## ordered LiAlSe0.5Te1.5 (space group C2)
MACE-MPA-0+D3(BJ) (machine-learned potential) results
bulk elastic modulus: 38 GPa

## LiScSi2O6 pyroxene (space group C2/c), (001) facet, 5.0 Å thick layer
r²SCAN+D3(BJ) results
E_vac − E_VBM: 6.40 eV

## Cd4Au4InSn3 (space group P-43m)
r²SCAN results
volume per atom: 23.4 Å³/atom

## La4H8BrCl3 (space group Pm)
HSE06+D3 results
average bond length from Br to its 7 closest atoms: 3.110 Å
average bond length from Cl to its 7 closest atoms: 2.977 Å

## MgCu2In2S5 (space group Cm), (010) facet, 7.9 Å thick layer
r²SCAN results
electron affinity (EA): 4.14 eV

## Hf4RhAu (space group P4/mmm)
GGA-PBEsol results
density of states within about 0.4 eV of the Fermi energy: 0.599 states/eV per atom

## FeGe2 (iron digermanide) (space group I4/mcm), Pd substituting for Ge, 1 out of 16
GGA-PBEsol results
substitution energy: 0.31 eV

## ordered Cd0.6Zn0.4S0.2Se0.8 (space group Cm), neutral Cd vacancy (next to 3 S and 1 Se), 30-atom cell, chemical potentials of the pure elements
HSE results
remark: doubtful: it includes the strain energy of another functional's geometry
E_form: 4.66 eV

## SrNi3Al2 (space group P6/mmm), In substituting for Al, 1 out of 12
HSE results
density of states within about 0.4 eV of the Fermi energy: 0.282 states/eV per atom

## ordered Mg1.75Cd0.25GeO4 (space group P2/m), long dopant–dopant distance
OFR2 results
remark: doubtful: it includes the strain energy of another functional's geometry
E(pair) − E(isolated defects): 0.065 eV

## Bi2O3 (bismuth oxide) (space group Pbcn), (010) facet, 10.4 Å thick layer
HSE results
⟨dNN⟩: 2.101 Å
separation of the film's two opposite outermost atomic planes: 10.39 Å
closest atom–atom distance: 2.045 Å

## r-boron nitride (space group R3m)
DD-RSH-CAM results
theoretical widest band gap in the vicinity of the Fermi level: 6.635 eV
theoretical gap between the highest occupied and lowest unoccupied levels: 6.635 eV
measured: optical gap = 5.95 eV (3-layer polytype, 8 K, micro-photoluminescence)

## Hf6VAs2 (space group P31m)
HSE results
density of states within about 0.4 eV of the Fermi energy: 0.560 states/eV per atom

## Co5Ag3 (space group Imm2)
EAM (force field) results
lowest zone-centre optic mode frequency (negative when imaginary): 47.07 cm^-1

## K3ReH6 (space group Fm-3m), (110) facet, 9.0 Å thick layer
optB88-vdW results
remark: doubtful: it includes the strain energy of another functional's geometry
surface energy per unit area: 0.56 J m⁻²

## LaPtAlSi2 (space group I4mm), (100) facet, 10.9 Å thick layer
BEEF-vdW results
density of states within about 0.2 eV of the Fermi energy: 0.395 states/eV per atom

## Zr2ZnIn (space group I4/mmm), (100) facet, 10.8 Å thick layer
r²SCAN+SOC results
work function φ: 3.90 eV

## TaNbC (space group P3m1), (11-20) facet, 6.2 Å thick layer
HSE results
theoretical band-gap energy: 0.00 eV

## ordered InGaS0.5Te2.5 (space group Cm), (010) facet, 6.2 Å thick layer
HSE results
remark: doubtful: the cells may differ in a second way, such as a distortion that only some of them made, so their differences needn't come from the stated change
theoretical band-gap energy: 1.96 eV

## TiTaMo2 (space group P4/mmm), neutral Mo-on-Ta antisite, 32-atom cell, chemical potentials of the pure elements
PET-MAD-S 1.6 (machine-learned potential) results
E_form: 0.09 eV

## La3Rh2C2N3 (space group I4/mmm), neutral La vacancy (6-fold site), 50-atom cell, chemical potentials of the pure elements
HSE results
remark: doubtful: it includes the strain energy of another functional's geometry
E_form: 3.94 eV

## Ge2As2Te5 (space group P-3m1)
MS2 results
theoretical widest band gap in the vicinity of the Fermi level: 0.310 eV
theoretical gap between the highest occupied and lowest unoccupied levels: 0.310 eV

## WRhAl2 (space group Cmmm)
LDA results
density of states within about 0.4 eV of the Fermi energy: 0.556 states/eV per atom

## Ca4Au3Bi (space group R-3m)
HSE results
theoretical band-gap energy: 0.00 eV